LaGeSi (space group No. 119) by DFT-PBE → volume 23.1 Å³ per atom
ZrGeO4 (space group Pmmm) by rigid-ion Morse (force field) → volume 11.2 Å³ per atom [measured: ZrGeO4 (I41/a): volume = 10.41 Å³/atom (diffraction)]
SrPbS2 (space group R-3m) by SevenNet-0 (machine-learned potential) → volume 27.7 Å³ per atom
MoSSe (space group No. 187), +1% axial strain in the [0001] direction by SevenNet-l3i5+D3(BJ) (machine-learned potential) → volume 18.7 Å³ per atom